cadmium germanium diphosphide chalcopyrite / r²SCAN / elastic tensor component C44: 52.92 GPa / highest phonon frequency at q = 0 for the cell used in the calculation: 382.9 1/cm / Poisson's ratio (Voigt–Reuss–Hill average): 0.276 / longitudinal sound velocity vl (polycrystalline): 5.268 km/s / vt (polycrystal): 2.932 km/s / Debye temperature (elastic): 344.4 K; vs observed: Debye temperature = 340 K
SnZn3SSe3 (No. 156) / HSE / theoretical minimum direct band gap: 1.617 eV
palladium ditelluride (PdTe2) (No. 58), on the lattice of NiTe2 / GGA-PBEsol (remark: without LO-TO splitting) / ω_max(Γ): 215 1/cm
NbSe2IBr (P-1) / rev-vdW-DF2 / lowest optical phonon frequency at Γ (imaginary shown as negative): 55.00 1/cm
AgSi (No. 71) / HSE / theoretical electronic band gap: 0.00 eV
Cd2Hg2ZnS5 (No. 119) / r2SCAN+rVV10 / formation energy: -0.63 eV/atom
Cs2TaSBr5 (No. 107) / GGA-PBEsol (remark: doubtful) / electron effective mass m*: 1.18 m₀
YLuPSbO8 (No. 119) / GGA-PBEsol (remark: without LO-TO splitting) / ω_max(Γ): 1006 1/cm
Pt2Ga2Al (No. 164), on the lattice of Ni2Ga2Al / GGA-PBEsol / e-ph resistivity at room temperature (I ∥ ab): 4.616 micro-ohm cm / phonon-limited resistivity along the c axis at room temperature: 6.471 micro-ohm cm / EPC constant λ: 0.171 / electronic MFP λe (T = 300 K): 29.80 nm
Sb4Se3 (R-3m), +2% uniaxial strain along [1-100] / r2SCAN+D3(BJ) / average transverse strain: -0.851 %
HfCuPtPd (No. 47) / SevenNet-l3i5 (machine-learned potential) / VRH shear modulus G: 54.89 GPa / VRH Young's modulus: 149.7 GPa / Poisson's ratio (Voigt–Reuss–Hill average): 0.364 / longitudinal sound velocity vl (polycrystalline): 4.221 km/s / vt (polycrystal): 1.954 km/s / Debye temperature (elastic): 261.7 K
Ag3Al2GaSe6 (No. 5) / vdW-DF3-opt1 / atomic volume: 24.4 Å³ per atom
Ca4O3F2 (No. 12) / GGA-PBEsol / bulk modulus B0: 82 GPa
LaCo2SnSi (No. 107) / PET-OMat-S (machine-learned potential) (remark: without LO-TO splitting) / ω_max(Γ): 369 1/cm
ZrCoNiSi2 (No. 119), +1% uniaxial strain along [001] / HSE / atomic volume: 13.7 Å³ per atom
In2Ga2AsBi3 (Pmm2) / r2SCAN+D4+SOC / theoretical electronic band gap: 0.00 eV
MgSn4Se5 (R-3m), +1% biaxial strain in the (0001) plane / r²SCAN / average DOS within approximately ±0.2 eV of the Fermi level: 0.013 states/eV per atom / strain energy per atom: 1.311 meV atom⁻¹ / avg. in-plane stress (+ = tension): 0.815 GPa
In6P5N (No. 21) / r²SCAN / electron effective mass m*: 0.04 m₀
Sc2LaBiO6 (No. 9) / r²SCAN / bulk modulus B0: 117 GPa
La2PtAg3 (No. 25) / HSE / atomic volume: 24.6 Å³ per atom
Zn2SnSiN4 (No. 82), +2% biaxial strain in the (001) plane / DD-RSH-CAM / theoretical electronic band gap: 3.13 eV
SrNiSn2Si (I4mm) / optB86b-vdW / formation energy: -0.46 eV/atom
Ti2Te (No. 194) / r²SCAN / density: 6.126 g/cm3 / mean distance to the closest neighbouring atom: 2.783 Å / unit cell dimension a: 3.420 Å / unit-cell edge length c: 11.95 Å / mean bond length between the Te site and its 6 nearest neighbours: 2.783 Å
SiBiSe3 (No. 162) / optPBE-vdW / formation energy: -0.42 eV/atom